Calculated properties

Ga2AlSb3 (Imm2); HSE06@PBE; theoretical band gap: 0.79 eV
H2SeO4 (P212121); r²SCAN+D3(BJ); lattice constant a: 4.567 Å; lattice constant b: 8.073 Å; lattice constant c: 8.221 Å; density: 3.177 g/cm³; mean distance to the nearest neighbour: 1.260 Å [experiment: a = 4.623, b = 8.181, c = 8.542 Å (diffraction, on the paper's own axes), density 2.95 g/cm³ (288 K)]
HgSiNAs (P3m1), on the lattice of HgSiNP; MACE-MPA-0 (machine-learned potential); elastic constant C11: 167.7 GPa; elastic constant C12: 105.1 GPa; elastic constant C13: 98.50 GPa; elastic constant C33: 210.8 GPa; elastic constant C44: -20.08 GPa
KTiOSe (Pmm2), cell parameters taken from RbTiOSe; DFT (PBE); theoretical band gap: 0.00 eV
SnTiO2S (Pmm2), 5 GPa; PET-MAD-S 1.6 (machine-learned potential); volume: 14.7 Å³/atom
wurtzite GaN (P63mc), +1.5% biaxial strain in the (0001) plane; vdW-DF2 (remark: without LO-TO splitting); highest zone-center phonon: 605 cm-1 [experiment: unstrained GaN (P63mc): highest zone-centre phonon 692 cm⁻¹ (300 K, inelastic x-ray scattering)]
ordered SnSe1.5S0.5 (R-3m); DFT-LDA; formation energy: -0.36 eV/atom
LaScO3 (P3m1); PW91; electron effective mass: 1.06 m_e
rock-salt ZrN (Fm-3m); r2SCAN meta-GGA; volume: 12.0 Å³/atom [experiment: volume 11.99 Å³/atom (diffraction)]
Mn2AlB2 MAB phase (Cmmm); SCAN; magnetic moment: 0.18 μB/atom
TaVO5 (Cmmm), cell parameters taken from TaNbO5; DFT (PBE); density of states within about 0.4 eV of the Fermi level: 0.214 states/eV per atom
Ge2PBr, freestanding sheet, uniaxially strained by +1.2% along a shortest lattice vector; DFT (PBE); lattice constant a: 3.826 Å; lattice constant b: 4.593 Å; mean distance to the nearest neighbour: 2.505 Å; height between the outermost atoms: 8.624 Å; shortest distance from P to its first shell of neighbours: 2.422 Å; longest distance from P to its first shell of neighbours: 2.490 Å